First-principles data

We ran DFT (LDA) on a nanosheet of ScSbSTe2 (space group #8) (1 ML) (remark: doubtful) and found that its valence band maximum below the vacuum level is 5.28 eV. We ran HSE06@PBE on a nanosheet of MgSn3O4 (space group #38) (2L) (remark: doubtful) and found that its valence band maximum below the vacuum level is 5.44 eV. When a (010)-oriented Cd2ZnS2Se surface (space group #44) (6.1 Å thick) is calculated with PBEsol+D3(BJ), the valence band maximum below the vacuum level is 5.57 eV. We ran revPBE+D3 on the (11-20) surface of NaAuSe (space group P63/mmc) (6.6 Å film) and found that its valence band maximum below the vacuum level is 4.83 eV. When a nanosheet of WS2 (space group #194) (3L) is calculated with MS2, the valence band maximum below the vacuum level is 5.29 eV. Measurements on WS2 (R3m) find an ionisation energy of 5.74 eV (film, 1 layer). We ran DFT-r2SCAN on a (11-20)-oriented NaBeAs surface (space group #194) (3.8 Å thick) and found that its valence band maximum below the vacuum level is 4.33 eV. When a nanosheet of GeS2 (space group #137) (1 ML) is calculated with r2SCAN+D3(BJ), the valence band maximum below the vacuum level is 5.91 eV. We ran DFT-PBEsol on a (001) film of Rb2CaH4 (about 15 Å thick, with Br for the outermost H) and found that its valence band maximum below the vacuum level is 5.80 eV.